{"compound": "NbMoRu6", "space_group": "P4/mmm, tetragonal", "system": "V(Nb)^0, (001) biaxial strain ε = +2%, 32-atom cell, relative to the pure elements", "method": "LAK", "remark": "doubtful: it includes the strain energy of another functional's geometry", "energy of formation [eV]": 3.78}
{"compound": "MnFePdNi5", "space_group": "P4/mmm", "method": "PBE", "electronic DOS in a window of about ±0.4 eV centered on the Fermi energy [states/eV per atom]": 0.743, "electron spin polarization in an energy window around EF [%]": -27.49, "largest atomic spin magnetic moment [μ_B]": 3.422}
{"compound": "ZrCo6Ge6", "space_group": "P6/mmm, hexagonal", "method": "r2SCAN+rVV10", "remark": "doubtful: the average over energy may be far from the value at the Fermi level itself, and can even change the other way", "electronic DOS in a window of about ±0.4 eV centered on the Fermi energy [states/eV per atom]": 0.559}
{"compound": "K5Cl3Br2", "space_group": "Immm", "method": "PET-OMat-S (machine-learned potential)", "isotropic shear modulus μ (Hill approximation) [GPa]": 8.35, "polycrystalline Young's modulus (Hill) [GPa]": 21.00}
{"compound": "cubic Na2S(111)", "system": "film thickness 11.3 Å", "method": "HSE03", "ionisation energy [eV]": 4.55}
{"compound": "TaNb2WO8(010)", "space_group": "Cmm2, orthorhombic", "system": "film thickness 3.5 Å", "method": "PBEsol", "surface energy [J/m²]": 1.37}
{"compound": "orthorhombic GeS", "space_group": "Pnma, orthorhombic", "system": "atomically thin sheet, 3 layers thick", "lab value": "GeS (Pnma): electron affinity = 4.11 eV (photoemission ionisation energy minus band gap)", "method": "vdW-DF-cx", "E_vac − E_CBM [eV]": 3.55}
{"compound": "Cd2HgS2Se", "space_group": "Cm, monoclinic", "method": "LDA", "atomic volume [A^3/atom]": 25.1}